DFT results

formula & space group & case & functional & remark & result & measured \\
\hline
Ir₂Mo₃ & P4/mmm & - & GGA-PBEsol & - & formation energy -0.19 eV per atom & - \\
MoO3 & Cmcm & +0.5% uniaxial strain along [010] & rev-vdW-DF2 & - & cell volume per atom 12.8 Å3/atom & unstrained MoO3 (Pnma): volume = 12.69 Å³/atom (diffraction) \\
filled skutterudite Ru₄LaSb₁₂ & - & -0.75% uniaxial strain along [001] & GGA-PBEsol & - & DOS near E_F (about ±0.4 eV) 0.500 states/eV per atom; energy relative to the unstrained structure 0.803 meV per atom; uniaxial normal stress (compression negative) -1.442 GPa & - \\
NaNbWO6 & P-421m & +1% biaxial strain in the (001) plane, other dimensions held & DD-RSH-CAM & - & computed smallest direct gap 4.952 eV & - \\
ordered TaNi₆Al₀.₅Ga₀.₅ & I4/mmm & - & r²SCAN & doubtful: it includes the strain energy of another functional's geometry & formation energy -0.38 eV per atom & - \\
Th3P4-type hafnium(IV) nitride & - & +3% biaxial strain in the (110) plane, other dimensions held & SCAN & - & computed smallest direct gap 1.322 eV & unstrained Hf3N4 (I-43d): band gap = 2.05 eV (soft X-ray absorption and emission spectroscopy) \\
α-WLa₂O₆ & - & -2.25% biaxial strain in the (001) plane & HSE & doubtful & harmonic average of the effective mass of holes over crystal directions 2.262 mₑ & - \\
zinc-blende cobalt mononitride & - & +2% biaxial strain in the (110) plane & BLYP & - & cell volume per atom 10.2 Å3/atom & - \\